Simulation summary

Within DFT (LDA), Ni7Si4 (space group P-6m2) is found to have a volume of 10.8 Å³/atom.
PtPd3Ni2Si3 (space group Amm2) (-1% uniaxial strain along [001]) was studied in DFT-PBEsol, where its volume equals 13.0 Å³/atom.
6H-CdI2 (space group P-3m1) (+3% biaxial strain in the (0001) plane, other dimensions held) was studied in r²SCAN+rVV10, where its computed smallest direct gap equals 2.759 eV. Experimentally, CdI2 (P63mc) has a smallest direct gap of 3.8 eV (at an unstated temperature, by optical reflectivity, on a single crystal).
orthorhombic VTiGe2Si2 (space group F222) was studied in DFT (LDA), where its formation energy equals -0.47 eV/atom.
Within PBE+D3(BJ), PtSn2Nb2S10 (space group Cm) (+3% shear strain between [001] and [010]) (remark: doubtful: the gap is so narrow that the bands may be crossed or inverted) is found to have a computed smallest direct gap of 0.227 eV.
TiPdSi2 (space group Pmn21) (-4.5% biaxial strain in the (001) plane) was studied in PET-OMat-S (machine-learned potential), where its energy relative to the unstrained cell equals 49.66 meV/atom and its mean in-plane stress, positive in tension equals -12.48 GPa.
Within DFT (r2SCAN), cubic GaAs is found to have a volume of 22.9 Å³/atom. In experiments on GaAs (F-43m), the volume is 22.59 Å³/atom (diffraction).
Within PBE+D3(BJ), trigonal HfSeTe (space group P3m1) (under uniaxial strain of +2% in the [11-20] direction) is found to have a mean transverse strain of -0.357 %.
Within HSE06@PBE, low quartz (SiO2) (biaxial ε∥ = +1%, (0001) plane) is found to have a computed smallest direct gap of 8.049 eV. In experiments on unstrained SiO2 (P42/mnm), the optical gap is 8.75 eV (single crystal, 290 K, optical absorption threshold).
K2PbSnF6 (space group P4/mmm) was studied in DFT (r2SCAN), where its formation energy equals -2.56 eV/atom.
orthorhombic Mo3WTe8 (space group Imm2) (external pressure of 6 GPa) was studied in optB88-vdW (remark: doubtful), where its mean electron effective mass equals 0.47 m_e.
Within DFT-PBEsol, tetragonal Sn3Ga4Ge (space group I-42m) is found to have a computed band gap of 0.00 eV.